Calculated properties

GaCrSiO5 (P-1, No. 2) by r²SCAN → volume 10.0 Å³ per atom
γ-Ir2Zn11 by revTPSS → volume 13.8 Å³ per atom; vs lab value: volume = 14.53 Å³/atom (diffraction)
MnAl2Te4 (I-42m) by HSE06 → volume 32.0 Å³ per atom
Sr9Ge2S8 (P2, No. 3) by r²SCAN → volume 29.1 Å³ per atom
NaAg16Hg6RuSi8O32 (C2, No. 5) by r²SCAN → volume 14.2 Å³ per atom
Ti2In2O (P-3m1) by r2SCAN+rVV10 → volume 16.3 Å³ per atom
NaAlGe2P4 (I-4, No. 82) by r²SCAN → volume 21.8 Å³ per atom
Lu6Hf3N10 (Cmc21, No. 36) by r²SCAN → volume 12.8 Å³ per atom